First-principles data

## TaMgGe, slab model of the (001) surface, about 14 Å thick (on the ordered crystal's own axes), with Al for the outermost Mg
DFT (PBEsol) results
work function: 4.50 eV

## Hf3Ti4CN6 in R3m
DFT-LDA results
remark: doubtful: it includes the strain energy of another functional's geometry
ΔEf: -1.99 eV per atom

## Al₆Ni₂Co₃Rh in C2/m, no. 12
hybrid DFT (HSE06) results
total magnetic moment per atom: 0.31 μ_B/atom

## AgCo(101̄0) in P3̄m1, no. 164, 9.3 Å film
DFT (r2SCAN) results
work function: 4.61 eV

## Sc₂C₃N₆ in C2/m, no. 12, neutral N vacancy defect (site 2 of 3), 33-atom cell, from the pure elements
SevenNet-l3i5 (machine-learned potential) results
ΔEf: 1.83 eV

## MgO (magnesia) in P3m1, no. 156, Cl-for-O substitution (site 4 of 6), 1 in 24
hybrid DFT (HSE06) results
calculated E_LUMO − E_HOMO: 0.000 eV

## α-gallium(III) oxide in R3̄c, no. 167, Re-for-Ga substitution, 1 in 16
r²SCAN+D3(BJ) results
remark: doubtful: differences from other cells or methods may come from unequal k-meshes, smearings or other settings
maximum local spin moment: 1.272 μB

## Nb₃TiS₆ in P6₃22, no. 182
DFT (PBEsol) results
length of lattice vector a: 5.714 Å
cell length c: 12.33 Å
measured: a = 5.743, c = 12.416 Å (single crystal, single-crystal X-ray diffraction)